DFT results

Formula & Space group & Theory & Energy of formation [eV/atom] & measured \\
\hline
Tl6GeO4(AsO4) & P3 & r2SCAN & -1.1 & - \\
ordered LiBr0.5Cl0.5 & I-42d & r²SCAN+rVV10 & -1.9 & - \\
Zn2P2S6 & C2/m & r²SCAN+D4 & -0.5 & - \\
Bi2WO6 & Aea2 & r²SCAN+D4 & -1.9 & Bi2WO6 (Pca21): formation enthalpy -1441 kJ/mol (oxide-melt solution calorimetry) \\
Cl2O4 & P21/m & r²SCAN+D4 & 0.1 & - \\
K2MgCdBr6 & Pmn21 & r2SCAN & -1.6 & - \\
β-K2SO4-type Rb2CoCl4 & - & r²SCAN+U+rVV10 & -1.8 & - \\
cubic Cs2AgBiI6 & - & PBE & -0.9 & - \\
Lu12Pd7 & Im-3 & r2SCAN & -0.6 & - \\
LiMn2F6 & C2/c & PBE & -2.5 & - \\
Tm3AuC & Pm-3m & r2SCAN & -0.6 & - \\
Y3BiTe6 & Pm & PBE & -1.1 & - \\
NaSnP & P63mc & rev-vdW-DF2 & -0.3 & - \\
Pb2ThO4 & I4/mmm & r2SCAN & -2.5 & - \\
MoOCl2 & C2/m & r²SCAN+rVV10 & -1.6 & formation enthalpy -126 kcal/mol, or -1.37 eV/atom (298 K) \\
KAs4O6Cl & P6/mmm & PBE & -1.3 & - \\